Computed values

Calculations on HfZr4Se5Te5 [P3m1] (on the lattice of HfTi4Se5Te5) with r2SCAN+rVV10 yield a density of states within about 0.4 eV of the Fermi energy of 0.257 states/eV per atom.
With r2SCAN+D3(BJ), we obtain for the zirconium tin sulfide Zr4SnS10 [C2/m, no. 12] a heat of formation of -1.6 eV atom⁻¹.
Calculations on Eu2SiN2O2 [P-3m1, no. 164] (in the unit cell of Eu2CN2O2) with hybrid DFT (HSE06) yield a max. atomic spin moment ms of 5.903 μB.
Calculations on IrNiCu2 intermetallic [C2/m, no. 12] (+2% equibiaxial strain in (100)) with HSE12s+SOC yield a density of states within about 0.2 eV of the Fermi energy of 0.372 states/eV per atom and an avg. Fermi velocity vF of 5.068 10⁵ m/s.
Calculations on ordered GeS0.75Te0.25 [Amm2, no. 38] with DFT (r2SCAN) yield a calculated energy gap of 0.3 eV.
With hybrid DFT (HSE06), we obtain for Ti4N2O5 [I4cm, no. 108] (in the unit cell of Zr4N2O5) an average nearest-neighbour interatomic distance of 1.903 angstrom and an average distance from the Ti site to its first coordination shell of 2.191 angstrom.
Calculations on PbHfSiO5 [C2/c] (on the lattice of CaHfSiO5) with SCAN0 yield a calculated energy gap of 5.4 eV.
Experiment gives unstrained Ca3SiO (Pnma) a volume of 20.98 Å³/atom (diffraction). Calculations on orthorhombic antiperovskite Ca3SiO [Pnma, no. 62] (-2.25% uniaxial strain parallel to [100]) with MACE-MPA-0 (machine-learned potential) yield an average volume per atom of 21 Å3/atom.
With DFT (r2SCAN), we obtain for ZnNi3 intermetallic [I4/mmm, no. 139] (in the unit cell of NbNi3) a total magnetic moment per atom of 0.4 μ_B/atom.
Calculations on CeCu2Pb2 intermetallic [I4/mmm, no. 139] with PET-OMat-S (machine-learned potential) yield a wavenumber of the lowest-lying optical phonon at the Brillouin zone centre (negative if imaginary) of -54.07 cm-1.
With DFT (PBEsol), we obtain for the strontium niobium iron selenide Sr3NbFe2Se9 [P-3m1, no. 164] a wavenumber of the lowest-lying optical phonon at the Brillouin zone centre (negative if imaginary) of -79.55 cm-1.
With hybrid DFT (HSE06), we obtain for InB3N4 [Cm] a calculated direct band gap of 1.523 eV and a mh* (harmonic average over directions) of 0.727 m₀.
With AM05, we obtain for the calcium magnesium lead phosphide CaMgPb2P4 [Aem2, no. 39] a density of states within about 0.4 eV of the Fermi energy of 0.149 states/eV per atom.
With PET-MAD-S 1.6 (machine-learned potential), we obtain for BaSrCa2Zn4Ge4 [C2/m] a heat of formation of -0.6 eV atom⁻¹.
With MACE-MPA-0 (machine-learned potential), we obtain for ordered Si0.5Sn0.5 [P6_3mc, no. 186] a Voigt–Reuss–Hill shear modulus of 26.74 GPa, an E_VRH of 70.71 GPa, a C11 of 101.1 GPa, a C12 of 52.42 GPa, a C13 of 42.82 GPa and a C33 of 117.7 GPa.
In experiments on PdSn3 (Cmce), a = 17.147, b = 6.458, c = 6.488 Å (diffraction, on the paper's own axes). Calculations on PdSn3 [Cmce] (+2% biaxial strain in the (100) plane) with DFT (r2SCAN) yield a unit-cell edge length a of 17.04 angstrom, a b-axis lattice constant of 6.639 angstrom, a cell parameter along the c axis of 6.664 angstrom, a ρ of 8.149 g/cm3, an average nearest-neighbour interatomic distance of 2.844 angstrom and a minimum first-shell distance around Pd of 2.827 angstrom.